First-principles data

Crystal & Space group & Case & Theory & Remark & Result & expt. \\
\hline
rocksalt barium monoxide & - & (110)-oriented surface, thickness t = 7.9 Å & HSE06@PBE & - & IP 3.86 eV & BaO (Fm-3m): ionisation energy = 5 eV (photoemission threshold) \\
In3PAsSb & Imm2 & (100)-oriented surface, thickness t = 8.6 Å & DFT (LDA) & - & CBM depth below vacuum 4.25 eV & - \\
monoclinic gallia & - & tin dopant on a gallium site (SnGa) (4-fold site), 25% Sn substitution & DFT-PBEsol & - & computed widest band gap in the vicinity of the Fermi level 0.581 eV; computed E_LUMO − E_HOMO 0.000 eV & undoped Ga2O3 (beta, monoclinic, C2/m): band gap = 4.71 eV (single crystal, optical transmission) \\
211 MAX phase vanadium aluminium carbide & - & neutral vanadium vacancy (Vac_{V}), 32-atom simulation cell & DFT-r2SCAN & - & mean outward displacement of first-shell atoms from the defect site 0.004 Å; maximum host-atom displacement Δr_max 0.056 Å & - \\
ordered Ta0.5Nb0.5N & Amm2 & (100)-oriented surface, thickness t = 13.3 Å & SCAN & doubtful: it includes the strain energy of another functional's geometry & surface energy σ 3.29 J/m2 & - \\
brookite titania & Pbca & (010)-oriented surface, thickness t = 9.3 Å & DFT-PBE & - & computed minimum direct band gap 2.677 eV & bulk TiO2 (brookite, Pbca): band gap = 3.0 eV \\
Ge (germanium) & Cmcm & (001)-oriented surface, H-terminated 6.6 Å slab & DFT-PBE & doubtful: the k-points may have missed a band edge, or a crossing of bands & computed minimum direct band gap 0.539 eV & - \\
CuRbBr3 & Pbcn & (010)-oriented surface, thickness t = 12.2 Å & DFT-PBEsol & not the ground state & magnetic moment 0.18 μB/atom & - \\